First-principles data

We ran DFT-r2SCAN on the lithium nickel oxide LiNiO2 (space group I4_1/amd, #141) and found that its density is 5.092 g/cm³, its mean distance to the nearest neighbour is 1.901 Å, its lattice constant a is 3.965 Å, its lattice constant c is 8.102 Å and its mean distance from the Ni site to its 6 nearest neighbours is 1.949 Å. Experimentally, LiNiO2 (R-3m) has a density of 4.8 g/cm³.
When Ag2CuIn2 (space group I4/mmm) is calculated with DFT-HSE06, the volume is 19.3 Å³ per atom.
When GaAl4P3As2 (space group Cm, #8) is calculated with PET-MAD-S 1.6 (machine-learned potential), the volume is 21.4 Å³ per atom.
We ran DFT-r2SCAN on Cr2Zr3C2N3 (space group I4mm, #107) and found that its volume is 11.4 Å³ per atom.
When C5H3ClN2O2 (space group P1, #1) (at 8 GPa) is calculated with CAM-B3LYP, the calculated smallest direct gap is 6.249 eV.
When the Nb-Co-Ti compound NbCo3Ti2 (space group P4/mmm, #123) is calculated with MS2, the density of states within about 0.2 eV of the Fermi level is 0.876 states/eV per atom.
We ran DFT-HSE06 on Ge2S3 (space group Pnma) and found that its calculated smallest direct gap is 1.105 eV.
When the chromium antimonide CrSb2 (space group Pnn2, #34) is calculated with DFT-PBEsol, the volume is 21.9 Å³ per atom. Experimentally, CrSb2 (Pnnm) has a volume of 22.59 Å³/atom (diffraction).
When the Pd-In compound Pd3In2 (space group P-3m1, #164) is calculated with MACE-MPA-0 (machine-learned potential), the volume is 19.7 Å³ per atom.
When Kr (space group Fm-3m, #225) is calculated with r2SCAN+D3(BJ), the volume is 46.3 Å³ per atom.
We ran DFT-PBEsol on Ce2Ru2Al2C (space group C2/m) (-1% uniaxial strain along [100]) and found that its volume is 18.2 Å³ per atom.
When RhCu7 (space group Fm-3m) (-2% biaxial strain in the (001) plane) is calculated with DFT-PBEsol, the density of states within about 0.2 eV of the Fermi level is 0.441 states/eV per atom, the energy relative to the unstrained cell is 5.224 meV/atom and the mean in-plane stress, positive in tension is -3.698 GPa.